Computed values

ordered AlSe$_{0.5}$S$_{0.5}$, 2D sheet; DFT-HSE06; calculated minimum direct energy gap 3.520 eV
WSeTe in P63mc; DFT (LDA); atomic volume 21.7 Å3/atom
ordered SnS$_{0.25}$Se$_{0.25}$Te$_{0.5}$ in Pm, +1.6% (001) biaxial strain, out-of-plane dimension fixed; GW (G0W0 from PBE); calculated E$_{gap}$ 0.95 eV
PbZn$_2$SeTe$_2$ in Imm2; PW91 (remark: doubtful); average electron effective mass 0.26 m_0
SrAgCrF$_6$ in P$\bar{3}$1c; PBE+U; enthalpy of formation -3.05 eV atom⁻¹
Zn$_2$NiO$_3$ in P$\bar{3}$m1, -1% (0001) biaxial strain; DFT-PBE; atomic volume 9.8 Å3/atom
B2 AgGd in Pm$\bar{3}$m; DFT-r2SCAN (remark: doubtful); DOS near E$_F$ (about ±0.2 eV) 1.032 states/eV per atom; DOS spin polarization near E$_F$ 25.06 %
NaGa$_4$ in I4/mmm; DFT-PBEsol; unit-cell parameter a 4.201 Å; density 5.050 g cm⁻³; mean NN distance 2.687 Å; shortest Na–neighbor distance in the first coordination shell 3.220 Å; vs experiment: a = 4.23, c = 11.272 Å (diffraction)
WSi2 in P6/mmm; DFT-r2SCAN (remark: doubtful); mean Fermi velocity ⟨v$_F$⟩ 7.732 10⁵ m/s
AgSbTi2O6 in R3; MACE-MPA-0 (machine-learned potential); enthalpy of formation -2.27 eV atom⁻¹
Co$_2$CuIn in P3m1; DFT-PBEsol; DOS near E$_F$ (about ±0.2 eV) 0.851 states/eV per atom; maximum local spin moment 1.790 Bohr magnetons
ordered W$_{0.25}$Mo$_{0.75}$O$_3$ in Pm, -1.2% (001) biaxial strain; rVV10; softest optical mode frequency at q = 0 (negative if unstable) 44.01 cm⁻¹
Fe$_2$ZrSi$_2$ in I4/mmm, +2.4% (001) biaxial strain, out-of-plane dimension fixed; DFT-PBE; DOS near E$_F$ (about ±0.2 eV) 0.669 states/eV per atom; strain energy E$_s$ 18.66 meV per atom; average in-plane stress (tensile positive) 8.770 GPa
zinc tungsten oxide, 2D sheet, under an in-plane biaxial strain of +1%; DFT (LDA); electron affinity 4.55 eV
PbGeCS in P3m1, -1.5% (0001) biaxial strain, out-of-plane dimension fixed; r²SCAN+D3(BJ) (remark: doubtful); DOS near E$_F$ (about ±0.2 eV) 0.082 states/eV per atom
ordered CuIn$_{0.75}$Al$_{0.25}$O$_2$ in P2/m, under 4 GPa; DFT-r2SCAN; longest O–neighbour distance in the first coordination sphere 2.204 Å; ΔV/V -2.662 %
TaCrN$_2$ in P$\bar{6}$m2; PET-OMat-S (machine-learned potential) (remark: not the ground state); isotropic shear modulus μ (Hill approximation) 172.4 GPa; isotropic Young's modulus in the Voigt–Reuss–Hill (VRH) scheme 425.3 GPa; elastic tensor component C$_{11}$ 501.0 GPa; elastic tensor component C$_{12}$ 161.8 GPa; elastic tensor component C$_{13}$ 90.40 GPa; elastic tensor component C$_{33}$ 718.1 GPa
SnSi$_2$O$_6$ in C2; rigid-ion Morse (force field); atomic volume 14.8 Å3/atom
MgAg in Cmcm; PET-MAD-S 1.6 (machine-learned potential); softest optical mode frequency at q = 0 (negative if unstable) 53.33 cm⁻¹
Pd$_3$Ag$_3$Sn$_2$ in Pmm2, +3% (001) biaxial strain; DFT-PBE (remark: doubtful); strain energy E$_s$ 10.60 meV per atom
cadmium(II) telluride, -1% axial strain in the [111] direction; r²SCAN+SOC; calculated E$_{gap}$ 0.89 eV; vs experiment: unstrained CdTe (zincblende, F-43m): band gap = 1.56 eV (300 K)
scandium orthotantalate in Cmmm; SevenNet-l3i5 (machine-learned potential); atomic volume 12.2 Å3/atom
NbV2WSi8 in Pmmm, at 8 GPa; DFT (LDA); DOS near E$_F$ (about ±0.4 eV) 0.329 states/eV per atom
Pd$_2$Pt$_3$Ni$_3$ in Pmmm; DFT-PBEsol; magnetization M 0.43 μB per atom